Computed values

formula & symmetry & case & theory & V/N [Å³ per atom] & experiment \\
\hline
lead tin oxide Pb3Sn2O7 & No. 139 & - & PBEsol & 14.4 & - \\
RbGeI3 & Pm-3m & - & r2SCAN & 41.7 & volume 43.07 Å³/atom (diffraction) \\
LiMg14Hf intermetallic & No. 38 & - & r2SCAN & 22.2 & - \\
rhodium gallium arsenide Rh5Ga2As & No. 55 & - & MACE-MPA-0 (machine-learned potential) & 14.3 & - \\
Ge5Sn & No. 189 & - & PBE & 25.8 & - \\
lead niobium tin oxide Pb2NbSnO6 & No. 107 & - & PBEsol & 14.9 & - \\
chromium manganese gallium nitride CrMn2GaN & No. 123 & - & PET-OMat-S (machine-learned potential) & 11.0 & - \\
Ru2RhCo intermetallic & No. 10 & - & PBE & 13.2 & - \\
CNNbTa & No. 156 & (0001) in-plane biaxial strain of -2.4% & PET-MAD-S 1.6 (machine-learned potential) & 10.5 & - \\
TiMoCo4 intermetallic & No. 216 & +1% [111] uniaxial strain & MACE-MPA-0 (machine-learned potential) & 12.3 & - \\
tin silicide SnSi2 & No. 156 & - & GFN1-xTB (tight binding) & 25.2 & - \\
AuGaNI & R3m & - & r2SCAN & 22.1 & - \\
tantalum niobium carbide Ta6NbC7 & No. 71 & (010) in-plane biaxial strain of -2% & PET-OMat-S (machine-learned potential) & 10.9 & - \\
Mn2Co3Pd3 intermetallic & No. 115 & - & PBE & 13.4 & - \\
MnAu intermetallic & No. 221 & - & AM05 & 15.4 & - \\
Ge2S2Sc2Te3 & No. 8 & - & r2SCAN & 26.4 & - \\
sodium zinc bromide Na2ZnBr4 & No. 62 & (001) in-plane biaxial strain of +1.6% & PBEsol & 30.0 & unstrained Na2ZnBr4 (Pnma): volume 29.81 Å³/atom (diffraction) \\
GaMgN4SnY & No. 6 & - & PBEsol & 14.2 & - \\
SrAu2 intermetallic & No. 191 & (0001) in-plane biaxial strain of -1% & PET-OMAD-S (machine-learned potential) & 24.3 & unstrained SrAu2 (Imma): volume 24.15 Å³/atom (diffraction) \\
In4SbAs3 & P-43m & - & r2SCAN+D3(BJ)-ATM & 29.8 & - \\
pyrite-type RuS2 & Pa-3 & -0.75% biaxial strain in the (001) plane & PBEsol & 14.3 & unstrained RuS2 (Pa-3): volume 14.72 Å³/atom (diffraction) \\
silica & No. 46 & (001) in-plane biaxial strain of +2% & non-SCC DFTB (tight binding) & 17.5 & unstrained SiO2 (P3121): volume 12.62 Å³/atom (diffraction) \\
HfZrTi2N4 & Pmmm & +1.6% biaxial strain in the (010) plane & PBE & 11.2 & - \\
Nb3Co3GeSi2 & P-6 & - & LDA & 13.0 & - \\